Calculated properties

A neutral Si_Fe center in cubic Mn3Fe8Si5 [Pm-3m, no. 221] (32-atom simulation cell) was studied in optPBE-vdW, where its density of states within about 0.4 eV of the Fermi level equals 0.640 states/eV per atom, its spin polarisation near the Fermi level equals 76.14 %, its net spin moment of the cell equals 20 μB and its largest spin moment on one atom equals 2.618 μB.
In experiments on GaP (P63mc), the band gap is 2.19 eV (nanostructure, film, 10 K, photoluminescence excitation). The (11-20) facet of wurtzite GaP [P63mc, no. 186] (5.7 Å thick layer) was studied in r2SCAN, where its theoretical band gap equals 1.38 eV.
A neutral V_Zr center (site 2 of 5) in monoclinic Hf2Zr5C3N4 [Cm, no. 8] (42-atom simulation cell) was studied in r2SCAN, where its density of states within about 0.4 eV of the Fermi level equals 0.221 states/eV per atom.
A Sn_Co center in orthorhombic Co2C [Pnnm, no. 58] (on 1 of 16 sublattice sites) was studied in r2SCAN, where its density of states within about 0.4 eV of the Fermi level equals 0.778 states/eV per atom.
Within PBEsol, a neutral V_Al center in tetragonal Y3Al2 [P4/mbm, no. 127] (30-atom simulation cell) is found to have a density of states within about 0.4 eV of the Fermi level of 1.237 states/eV per atom.
Within HSE06, the (1 0 0) facet of tetragonal CaIrGa3 [I4mm, no. 107] (8.4 Å thick layer) is found to have a work function of 3.55 eV.
Within HSE06, the (010) surface of Cd2HgZn2S5 [Cm] (6.0 Å film) is found to have a surface energy of 0.40 J/m2.
Within optPBE-vdW, the (1 1 0) facet of tetragonal TaNb2Al [P4/mmm, no. 123] (9.5 Å thick layer) is found to have a work function of 4.86 eV.
Within PBEsol, trigonal CdTiTeO6 [P312, no. 149] is found to have a volume of 12.3 Å³/atom.
A neutral V_Zn center (next to 4 Ir and 8 Zn) in tetragonal Ir2CuZn5 [I4/mmm, no. 139] (32-atom host supercell, chemical potentials taken from the elemental phases) was studied in r2SCAN+SOC, where its formation energy equals 0.92 eV.
monoclinic In3Ga6As8Te [Cm, no. 8] (dopants close together) was studied in PBEsol (remark: doubtful), where its interaction energy of the pair (negative for attraction) equals 0.320 eV.
A neutral Nb_Ti center in tetragonal Ti2Ta5Nb [I4/mmm, no. 139] (32-atom simulation cell) was studied in HSE12s, where its density of states within about 0.4 eV of the Fermi level equals 1.235 states/eV per atom.